Computed values

- Cd2Zn2SeTe3 in No. 42, Fmm2-ordered: DFT-HSE06 calculated band gap 1.63 eV
- Au3Cu3Sn2 in No. 47: DFT-HSE06 formation energy -0.04 eV atom⁻¹
- B8P6SbAs in No. 38, uniaxial [001] strain of -2.4%: PET-OMAD-S (machine-learned potential) total energy per atom referenced to zero strain 5.091 meV per atom, uniaxial stress (tension positive) -5.343 GPa
- ScPd6In2 in No. 189: DFT-r2SCAN formation energy -0.61 eV atom⁻¹
- PuPt2Si2 in No. 129: vdW-DF2 (remark: not the ground state) net magnetization 1.05 Bohr magnetons per atom
- Mn2InAl in P4/mmm: PBEsol+DMFT largest persistent d-electron local moment in the paramagnet 2.669 μB, largest instantaneous d-shell magnetic moment 3.036 μB
- Li5BiO5 in No. 12: DFT-r2SCAN me* 0.59 m_e
- MgZn5O6 in No. 21, (010)-plane biaxial strain: -0.8%: HSE06+D3(BJ) calculated minimum direct band gap 2.793 eV
- sodium cyanide in No. 160: DFT-HSE06 mass per unit volume 1.645 g cm⁻³, mean nearest-neighbour distance 1.565 angstrom, cell parameter a 5.329 angstrom, c 6.032 angstrom, average distance from the Na site to its 8 nearest neighbors 2.938 angstrom; vs expt.: NaCN (Fm-3m): density = 1.596 g/cm³
- Pb2P2O7 in C2/m: HSE06+BSE spectral reflectance at 589 nm 12.35 %, refractive index at 589 nm 2.084
- Pb2SiGe2 in No. 8, uniaxial [100] strain of -2%: PET-MAD-S 1.6 (machine-learned potential) mean atomic volume 28.6 Å³ per atom
- AgCrTeF2 in P4/mmm, spins up-up-down: DFT-r2SCAN (remark: doubtful) relative energy (ferromagnetic start = 0) 63.20 meV per Cr atom
- Sc2Ni2S7 in Fd-3m: PET-OMAD-S (machine-learned potential) bulk modulus 107 GPa
- C51H33Cl3O4S4 in No. 1, 2 GPa: r²SCAN+D3(BJ)-ATM (remark: doubtful: the cell isn't fully relaxed) mean atomic volume 9.7 Å³ per atom; vs expt.: C51H33Cl3O4S4 (P1) at ambient pressure: volume = 11.00 Å³/atom (150 K, diffraction)
- NbCu6Al5 in No. 65: DFT-HSE06 density of states N(E) averaged over approximately EF ± 0.4 eV 0.294 states/eV per atom
- KAuSe in No. 63: DFT-r2SCAN calculated band gap 2.22 eV
- Ni8Zr5Ti3 in I4/mmm, +0.75% shear strain between [100] and [001]: DFT-r2SCAN mean nearest-neighbour distance 2.636 angstrom, distance from zirconium to the closest atom in its first coordination shell 2.592 angstrom, distance from Zr to its farthest first-shell neighbor 3.154 angstrom
- cuprous chromite in No. 194: M11 highest spin magnetic moment among all atomic sites 2.918 μB; vs expt.: CuCrO2 (R-3m): ordered moment = 2.8 μB (single crystal, for Cr, 5 K, neutron diffraction)
- Ba2HgAs2 in No. 36: WC (remark: doubtful: the gap is so narrow that the bands may be crossed or inverted) calculated minimum direct band gap 0.026 eV
- Sr2ScAuO6 in No. 225, 6 GPa: SevenNet-l3i5 (machine-learned potential) mean atomic volume 12.9 Å³ per atom
- Au2ZnGeS4 in No. 31: PET-OMat-S (machine-learned potential) formation energy -0.26 eV atom⁻¹
- C5H3I2N in Fmm2, +1.5% uniaxial strain along [100]: rVV10 me* 0.86 m_e
- Nb2Co3Zn2 in No. 166, FM: DFT-r2SCAN formation energy -0.08 eV atom⁻¹
- sulfur in No. 2: r²SCAN+D3(BJ) cell parameter a 5.414 angstrom, b lattice parameter 9.736 angstrom, c 14.44 angstrom, mass per unit volume 2.039 g cm⁻³, mean nearest-neighbour distance 2.047 angstrom, distance from sulfur to the closest atom in its first coordination shell 2.042 angstrom; vs expt.: S (amorphous): density = 2.046 g/cm³
- TiMnFe4 in No. 216: SevenNet-0 (machine-learned potential) mean atomic volume 12.4 Å³ per atom
- Rh3Cu2Ag2 in No. 139: r²SCAN+D3(BJ)-ATM density of states N(E) averaged over approximately EF ± 0.4 eV 0.827 states/eV per atom, spin polarization near the Fermi level -16.72 %, highest spin magnetic moment among all atomic sites 0.780 μB
- ordered MnS0.5Te0.5 in No. 26: DFT-r2SCAN formation energy -0.78 eV atom⁻¹
- Mn2AgAl3 in No. 123: PET-OMat-S (machine-learned potential) mean atomic volume 14.3 Å³ per atom
- V8Ga4BC3 in No. 160, (0001) in-plane biaxial strain of +1.6%, no out-of-plane cell relaxation: PET-MAD-S 1.6 (machine-learned potential) total energy per atom referenced to zero strain 6.242 meV per atom, average in-plane normal stress (+ tensile, − compressive) 5.002 GPa
- LaMn2Si2N in No. 65, uniaxial [100] strain of +1%: DFT-PBEsol distance from N to its farthest first-shell neighbor 1.983 angstrom, mean ε_trans -0.179 %
- C6H10ClNO2 in No. 2: r²SCAN+D3(BJ) formation energy -0.40 eV atom⁻¹
- ZnCdSi2As4 in I-4: DFT-HSE06 lowest optical phonon frequency at Γ (imaginary shown as negative) 64.77 1/cm